{"formula": "Nb2VN3 (niobium vanadium nitride)", "sg": "No. 187", "case": "neutral N vacancy (next to 3 Nb and 3 V), 24 atoms per supercell, pure elements as reference", "xc": "vdW-DF-C09", "remark": "doubtful: it includes the strain energy of another functional's geometry", "formation enthalpy [eV]": 5.14}
{"formula": "KNaTe", "sg": "Pnma", "xc": "PET-OMat-S (machine-learned potential)", "average volume per atom [Å³/atom]": 34.9, "expt.": "volume = 33.78 Å³/atom (diffraction)"}
{"formula": "CdBe4Se5", "sg": "I-4m2", "case": "(100) surface, 7.4 Å film", "xc": "hybrid DFT (HSE06)", "calculated bandgap energy [eV]": 2.46}
{"formula": "Bi4SeS", "sg": "No. 164", "case": "Cl-for-S substitution, site fraction 1/6", "xc": "PBE+D3(BJ)", "energy of substitution [eV]": -0.94}
{"formula": "In3Al3Sb2PAs3", "sg": "P31m", "xc": "DFT (PBE)", "formation energy from the elements [eV atom⁻¹]": -0.27}
{"formula": "tetragonal AgGaS2(110) surface", "case": "thickness t = 6.1 Å", "xc": "r²SCAN+D4", "electron affinity (EA) [eV]": 3.79}
{"formula": "Sc8P3I3", "sg": "No. 2", "case": "S-for-I substitution (site 1 of 2), site fraction 1/6", "xc": "DFT (r2SCAN)", "mean density of states in a window of roughly ±0.4 eV centred on E_F [states/eV per atom]": 0.637}
{"formula": "CoWP (cobalt tungsten phosphide)", "sg": "No. 62", "case": "(001) surface, thickness t = 6.7 Å", "xc": "DFT-LDA", "work function Φ [eV]": 4.55}
{"formula": "rutile SnO2", "sg": "P42/mnm", "case": "(001) surface, 9.7 Å film", "xc": "DFT (PBE)", "surface energy per unit area [J/m2]": 1.76}
{"formula": "RuRh intermetallic", "sg": "No. 187", "case": "(11-20) surface, thickness t = 8.1 Å", "xc": "DFT (PBEsol)", "mean density of states in a window of roughly ±0.2 eV centred on E_F [states/eV per atom]": 1.672}
{"formula": "monoclinic ZrO2", "sg": "P21/c", "xc": "DFT (r2SCAN)", "formation energy from the elements [eV atom⁻¹]": -3.75, "expt.": "formation enthalpy = -1094.8 kJ/mol (monoclinic, 298 K)"}
{"formula": "NiAg2Al3 intermetallic", "sg": "No. 123", "case": "neutral antisite Al on the Ni sublattice, 24-atom supercell", "xc": "DFT (PBE)", "mean density of states in a window of roughly ±0.4 eV centred on E_F [states/eV per atom]": 0.365}
{"formula": "PdNiSi2 (palladium nickel silicide)", "sg": "No. 31", "case": "neutral antisite Si on the Ni sublattice, 32-atom supercell", "xc": "DFT (r2SCAN)", "mean density of states in a window of roughly ±0.4 eV centred on E_F [states/eV per atom]": 0.324}
{"formula": "MgCdZn2O4 (magnesium cadmium zinc oxide)", "sg": "No. 38", "case": "(010) surface, thickness t = 11.8 Å", "xc": "vdW-DF-cx", "calculated bandgap energy [eV]": 0.00}
{"formula": "rhombohedral MoS2", "case": "2D form, 3-layer-thick film", "xc": "HSE06@PBE", "calculated bandgap energy [eV]": 1.51}
{"formula": "InAlSTe", "sg": "No. 5", "xc": "DFT (PBE)", "formation energy from the elements [eV atom⁻¹]": -0.37}
{"formula": "RuCoAl2 intermetallic", "sg": "No. 4", "case": "(100) surface, thickness t = 9.3 Å", "xc": "DFT-LDA", "work function Φ [eV]": 4.70}
{"formula": "β-Co", "xc": "DFT-LDA", "mean density of states in a window of roughly ±0.4 eV centred on E_F [states/eV per atom]": 1.308, "spin polarization near E_F [%]": -38.50, "polycrystalline shear modulus in the Voigt-Reuss-Hill approximation [GPa]": 125.5, "E_Hill [GPa]": 325.8, "elastic constant C11 [GPa]": 366.5, "elastic constant C12 [GPa]": 220.4, "expt.": "Young's modulus = 199.7 GPa (β (fcc), 298 K), C11 = 225 GPa (298 K), C12 = 160 GPa (298 K); Co (ε, hcp, P63/mmc): shear modulus = 77.3 GPa"}
{"formula": "alpha-GeSe", "sg": "Pnma", "xc": "GLLB-SC", "calculated bandgap energy [eV]": 1.19, "expt.": "band gap = 1.0 eV (single crystal, optical absorption)"}
{"formula": "cubic CsPbBr3", "sg": "No. 221", "xc": "DFT (PBEsol)", "unit-cell parameter a [Å]": 5.871, "density ρ [g/cc]": 4.758, "mean distance to the closest neighbouring atom [Å]": 3.179, "mean Br–neighbor distance (2 nearest neighbors) [Å]": 2.935, "expt.": "a = 5.87 Å (diffraction); CsPbBr3 (orthorhombic, Pnma): density = 4.87 g/cm³ (300 K)"}
{"formula": "LiPd2Sn intermetallic", "case": "(110)-oriented film, around 9 Å in thickness", "xc": "DFT (PBE)", "calculated bandgap energy [eV]": 0.00}
{"formula": "orthorhombic Sb2S3", "case": "2D form, number of layers: 1", "xc": "PBE+D3(BJ)", "electron affinity (EA) [eV]": 4.20}
{"formula": "FeCoB (iron cobalt boride)", "sg": "No. 46", "case": "(010) surface, thickness t = 10.0 Å", "xc": "DFT (PBEsol)", "work function Φ [eV]": 3.97}
{"formula": "LaSc2GaO6", "sg": "R3", "xc": "DFT (PBEsol)", "remark": "doubtful", "electron band mass [m₀]": 3.96}
{"formula": "GaAlAsSb", "sg": "No. 160", "xc": "DFT-LDA", "unit-cell parameter a [Å]": 4.140, "c lattice constant [Å]": 20.33, "density ρ [g/cc]": 4.843, "mean distance to the closest neighbouring atom [Å]": 2.487, "shortest interatomic distance [Å]": 2.438}
{"formula": "tiemannite (HgSe)", "case": "(110) surface, thickness t = 11.1 Å", "xc": "RPBE", "VBM depth below vacuum [eV]": 5.19, "expt.": "HgSe (F-43m): ionisation energy = 5.8 eV (photoelectric threshold)"}
{"formula": "YSc2N3", "sg": "I4/mmm", "case": "(110) surface, 9.3 Å film", "xc": "RPBE", "remark": "doubtful: it includes the strain energy of another functional's geometry", "surface energy per unit area [J/m2]": 0.83}
{"formula": "CaCdPb", "sg": "P-62m", "case": "(10-10) surface, 6.7 Å film", "xc": "DFT (PBE)", "work function Φ [eV]": 2.74}
{"formula": "C14 ZrMn2", "xc": "DFT (r2SCAN)", "net magnetic moment μ [μ_B/atom]": 0.68}
{"formula": "Hf2CrN3", "sg": "P-3m1", "xc": "PET-OMat-S (machine-learned potential)", "bulk modulus K [GPa]": 248}
{"formula": "MoNi intermetallic", "sg": "No. 123", "case": "(110) surface, thickness t = 5.5 Å", "xc": "DFT (PBEsol)", "work function Φ [eV]": 4.34}
{"formula": "GeSiO4", "sg": "No. 20", "case": "N-for-O substitution (site 1 of 2), site fraction 1/16", "xc": "PBE0@PBE", "remark": "doubtful", "calculated maximum bandgap in the neighbourhood of the Fermi energy [eV]": 3.764}